DFT results

When NaCl (Fm-3m) is measured, the volume is 22.19 Å³/atom (diffraction). B1 common salt was studied in DFT-PBE, where its volume equals 23 Å³ per atom. Within DFT-r2SCAN, AlInGa2O6 (P-3m1) is found to have an electron effective mass of 0.27 electron masses. tetragonal GaAl2P3 (I-4m2) (+1% isotropic strain within the (100) plane) was studied in DFT (LDA) (remark: doubtful), where its electron effective mass equals 0.33 electron masses. orthorhombic BiSbTe3 (Pnma) was studied in HSE06@PBE, where its calculated smallest direct gap equals 0.761 eV. Within DFT-r2SCAN, rhombohedral Ti4CrFe2Ni (R3m) (remark: doubtful: it includes the strain energy of another functional's geometry) is found to have a formation energy of -0.2 eV per atom. tetragonal LiVF4 (I4_1/a) (non-spin-polarized) was studied in DFT-PBEsol, where its energy relative to the ferromagnetic start equals 906.3 meV per V atom. Pb2AlTaO6 (P4/mmm) was studied in HSE06@PBE, where its calculated smallest direct gap equals 2.999 eV. CrFePt2Cd2 (R3m) was studied in DFT-PBE (remark: not the ground state), where its magnetic moment equals 1.2 μB per atom. When BP (F-43m) is measured, the bulk modulus is 165 GPa (cubic). Within DFT-PBE, zinc-blende boron monophosphide is found to have a bulk modulus of 162 GPa. Within GW (G0W0 from PBE), monoclinic Ga5AlP6 (Cm) is found to have a calculated band gap of 2.1 eV. Within DFT (LDA), PbTiN2 (R-3m) (at 6 GPa) is found to have a density of states within about 0.2 eV of the Fermi level of 0.128 states/eV per atom. Within DFT-PBEsol, a sheet of SnPt4Se10 is found to have a lattice constant a of 3.723 Å, a lattice constant b of 32.13 Å, a mean distance to the nearest neighbour of 2.511 Å, a height between the outermost atoms of 3.018 Å, a shortest distance from Se to its first shell of neighbours of 2.494 Å and a longest distance from Se to its first shell of neighbours of 2.698 Å. Within PBE+D3(BJ), rhombohedral ZnSiN2 (zinc silicon nitride) (R3m) (+0.8% isotropic strain within the (0001) plane) is found to have a strain normal to the (0001) plane of -0.391 %. Within HSEsol, Mg3ZnO4 (Pm-3m) is found to have a calculated band gap of 3.9 eV. Within vdW-DF-cx, monoclinic Ga2AlN3 (Cc) (-3% isotropic strain within the (001) plane) is found to have a hole mass (harmonic mean over directions) of 0.510 m_e. Experiment gives unstrained Bi2Se3 (rhombohedral tetradymite, R-3m) a highest zone-centre phonon of 178.2 cm⁻¹ (single crystal, 10 K, Raman scattering). Within PBE+D3(BJ), rhombohedral Bi2Se3 (R-3m) (+3% biaxial strain in the (0001) plane, other dimensions held) (remark: without LO-TO splitting) is found to have a highest zone-center phonon of 166 cm⁻¹. orthorhombic FeP (iron(III) phosphide) (Pnma) (lattice parameters set to FeAs values) was studied in DFT (LDA) (remark: doubtful: the average over energy may be far from the value at the Fermi level itself, and can even change the other way), where its density of states within about 0.4 eV of the Fermi level equals 0.587 states/eV per atom. trigonal MnRuCo2Pb2 (P-3m1) (uniaxial strain ε = +0.75% along [1-100]) was studied in DFT-PBEsol, where its magnetic moment equals 0.9 μB per atom. rhombohedral HgZnS2 (R3m) was studied in PBE+D3(BJ)+U, where its calculated band gap equals 0.5 eV. Within DFT-PBEsol, tetragonal Hf3TiO8 (I-42m) (external pressure of 4 GPa) is found to have a lattice constant a of 4.973 Å, a lattice constant c of 10.24 Å, a density of 9.328 g/cm³, a mean distance to the nearest neighbour of 1.968 Å, a shortest distance from O to its first shell of neighbours of 1.850 Å and a longest distance from O to its first shell of neighbours of 2.162 Å. tetragonal InNaO (P4/mmm) was studied in SevenNet-l3i5 (machine-learned potential), where its bulk modulus equals 37 GPa. orthorhombic Ta2NS (Amm2) (uniaxial strain ε = -2.4% along [010]) was studied in PET-OMAD-S (machine-learned potential), where its energy relative to the unstrained cell equals 5.729 meV/atom and its uniaxial stress, positive in tension equals -5.816 GPa. CdZnIn4O8 (F-43m) (+0.75% uniaxial strain along [001]) was studied in HSE06@PBE, where its calculated smallest direct gap equals 2.624 eV. Ge2SSe (Pmn21) (+0.8% biaxial strain in the (010) plane) was studied in rev-vdW-DF2, where its electron effective mass equals 0.28 electron masses.